First-principles data

## C3S (Cm)
an estimate of Ce³⁺'s light (r²SCAN+U ΔSCF and a learned potential's force constants, scaled to measurement) results
remark: in a strongly distorted host
est. Ce(III) 5d-to-4f transition energy in emission: 2.52 eV

## Ba2Ca2MgN6Si2 (C2/c)
an estimate of Ce³⁺'s light (r²SCAN+U ΔSCF and a learned potential's force constants, scaled to measurement) results
est. Ce(III) 5d-to-4f transition energy in emission: 1.35 eV

## Gd2O10Rb5Sc3 (C2/m)
an estimate of Ce³⁺'s light (r²SCAN+U ΔSCF and a learned potential's force constants, scaled to measurement) results
est. Ce(III) 5d-to-4f transition energy in emission: 1.62 eV